{"compound": "NiAl16Hf7O40", "space_group": "P1", "method": "r2SCAN0", "total magnetic moment per atom [μ_B/atom]": 0.06}
{"compound": "PdTi4Te8", "space_group": "P-3m1", "method": "DFT (r2SCAN)", "max. atomic moment [Bohr magnetons]": 1.08, "magnetic polarization J [T]": 0.11, "absolute spin polarisation at the Fermi level [%]": 21, "energy advantage of parallel spin alignment over the best alternative arrangement [meV per magnetic atom]": 9}
{"compound": "Nb2CoSi2", "space_group": "Immm", "method": "DFT (r2SCAN)", "ΔHf [eV atom⁻¹]": -0.69}
{"compound": "Zr3Ni3Sb4", "space_group": "I-43d", "method": "DFT (r2SCAN)", "total magnetic moment per atom [μ_B/atom]": 0.00}
{"compound": "Ni7PtGa16S32", "space_group": "C2/m", "method": "r2SCAN+rVV10", "G [GPa]": 26, "Young's modulus of elasticity [GPa]": 66}
{"compound": "CaTiTeO6", "space_group": "P312", "system": "(0001) surface plane", "method": "DFT (r2SCAN)", "E_surf [J/m2]": 0.90}
{"compound": "Y4MgGaSi2", "space_group": "I4/mcm", "method": "DFT (r2SCAN)", "ΔHf [eV atom⁻¹]": -0.70}
{"compound": "chalcopyrite TlCuS2", "space_group": "I-42d", "system": "(102) surface plane", "method": "the study of adsorption in HSE06 (starting from r2SCAN's structures)", "energy of hydrogen adsorption with the Heyd–Scuseria–Ernzerhof (HSE06) functional [eV]": -0.27}
{"compound": "Na3Pr2YO6", "space_group": "Fddd", "method": "r2SCAN+rVV10, without spin-orbit coupling, averaged at 300 K, over all directions", "average effective mass of holes [m_0]": 1.00}
{"compound": "SmRhO3", "space_group": "P2_1/m", "method": "r2SCAN+rVV10", "ΔHf [eV atom⁻¹]": -2.44}
{"compound": "Cs23AlTh12Se36", "space_group": "Cm", "method": "HSEsol", "average volume per atom [Å³ per atom]": 36.8}
{"compound": "SmNi4P2", "space_group": "Pnnm", "method": "DFT (LDA)", "average volume per atom [Å³ per atom]": 12.6, "experiment": "volume = 13.60 Å³/atom (diffraction)"}
{"compound": "Lu3Hf2N4", "space_group": "C2/m", "method": "DFT (r2SCAN)", "average volume per atom [Å³ per atom]": 14.0}
{"compound": "Hf4ReMnIr2", "space_group": "R-3m", "system": "interstitial O", "method": "DFT (r2SCAN)", "binding energy Eb of one inserted O atom [eV]": 3.06, "volume occupied by a single inserted O atom [Å3]": 5.4, "Δμ_tot of the cell upon incorporation of a single O atom [Bohr magnetons]": 0.00}
{"compound": "Ca2MgCu2", "space_group": "Immm", "system": "(100) surface plane", "method": "DFT (r2SCAN)", "work function [eV]": 2.49}
{"compound": "CaMg2Cl6", "space_group": "P-31m", "method": "DFT (r2SCAN)", "total magnetic moment per atom [μ_B/atom]": 0.00}
{"compound": "Ca3Sn2O7", "space_group": "Cmc21", "method": "hybrid DFT (HSE06)", "average volume per atom [Å³ per atom]": 13.0}
{"compound": "Cu2CdGeTeS3", "space_group": "Cm", "method": "DFT (r2SCAN)", "ΔHf [eV atom⁻¹]": -0.42}
{"compound": "K16Cd8OTe15", "space_group": "P-1", "method": "r2SCAN+rVV10", "average volume per atom [Å³ per atom]": 36.2}
{"compound": "Mn2WO6", "space_group": "P4_2/mnm", "method": "r2SCAN+U", "total magnetic moment per atom [μ_B/atom]": 0.00}
{"compound": "FeIrP6", "space_group": "C2/m", "method": "DFT (r2SCAN)", "average volume per atom [Å³ per atom]": 15.5}
{"compound": "D88 pentatitanium trisilicide", "system": "(0001) surface plane", "method": "DFT (PBEsol)", "E_surf [J/m2]": 2.28}
{"compound": "AuSc15Ge8Se32", "space_group": "C2/m", "method": "hybrid DFT (HSE06)", "calculated band gap [eV]": 0.34}
{"compound": "Cu5GaRuV6O23", "space_group": "P21", "method": "r2SCAN+U+rVV10", "B0 [GPa]": 92}